{"formula": "MoCrN2", "sg": "Pmm2", "case": "-0.5% biaxial strain parallel to (001)", "xc": "SevenNet-0 (machine-learned potential)", "energy relative to the unstrained structure [meV/atom]": 0.832, "mean biaxial stress (tension positive) [GPa]": -2.838}
{"formula": "CsHClF", "sg": "Ima2", "case": "-1.5% biaxial strain parallel to (010)", "xc": "HSE06@PBE", "theoretical smallest direct gap [eV]": 6.676}
{"formula": "ordered ZnS0.6Se0.2Te0.2", "sg": "Imm2", "case": "-1.5% biaxial strain parallel to (001)", "xc": "LAK", "conduction-band effective mass [m0]": 0.18}
{"formula": "GaB3N4", "sg": "Imm2", "case": "under 3 GPa", "xc": "r2SCAN+D3(BJ)", "conduction-band effective mass [m0]": 0.49}
{"formula": "4H-Ag", "sg": "P63/mmc", "xc": "DFT (r2SCAN)", "V/N [Å³ per atom]": 17.3, "observed": "volume = 18.04 Å³/atom (diffraction)"}
{"formula": "BiLi3Se3", "sg": "R3c", "xc": "LAK", "E_form [eV/atom]": -0.99}
{"formula": "CoCuAl2", "sg": "P4/mmm", "xc": "DFT (PBE)", "cell parameter a [Å]": 2.896, "lattice parameter c [Å]": 5.984, "ρ_calc [g/cm³]": 5.836, "mean NN distance [Å]": 2.509}
{"formula": "cubic SnCsBr3", "sg": "Pm-3m", "case": "+0.5% biaxial strain parallel to (110)", "xc": "DFT (PBEsol)", "V/N [Å³ per atom]": 38.8}
{"formula": "IrSi2", "sg": "Fm-3m", "case": "uniaxial strain ε = +2.4% along [001]", "xc": "DFT (r2SCAN)", "electronic density of states near the Fermi level (within about 0.2 eV) [states/eV per atom]": 0.314, "Fermi-surface average of v_F [10⁵ m/s]": 8.662, "energy relative to the unstrained structure [meV/atom]": 0.529, "applied uniaxial stress (σ > 0 for tension) [GPa]": 0.756}
{"formula": "B2 RuTi", "xc": "LDA+SOC", "electronic density of states near the Fermi level (within about 0.2 eV) [states/eV per atom]": 0.269, "Fermi-surface average of v_F [10⁵ m/s]": 7.030}
{"formula": "ZnO", "sg": "R3m", "xc": "DFT (PBEsol)", "theoretical smallest direct gap [eV]": 0.637, "observed": "ZnO (wurtzite, P63mc): band gap = 3.2 eV"}
{"formula": "SnCoCu2S4", "sg": "Fmm2", "case": "uniaxial strain ε = +3% along [001]", "xc": "DFT (PBE)", "V/N [Å³ per atom]": 20.2, "observed": "unstrained SnCoCu2S4 (I-42m): volume = 19.63 Å³/atom (diffraction)"}
{"formula": "Li4Cl3Br", "sg": "C2/m", "xc": "DFT (PBE)", "V/N [Å³ per atom]": 18.1}
{"formula": "B1 LiCl", "xc": "DFT-LDA", "hole effective mass m_h* harmonically averaged over directions [m0]": 1.197}
{"formula": "Ga3ScAl2N6", "sg": "P31m", "case": "+0.5% biaxial strain in the (0001) plane", "xc": "SCAN", "theoretical band gap [eV]": 3.06}
{"formula": "Ge2SeTe", "case": "sheet, +2% uniaxial strain in its plane, at right angles to a shortest lattice vector, other dimensions held", "xc": "GLLB-SC", "conduction-band effective mass [m0]": 0.57}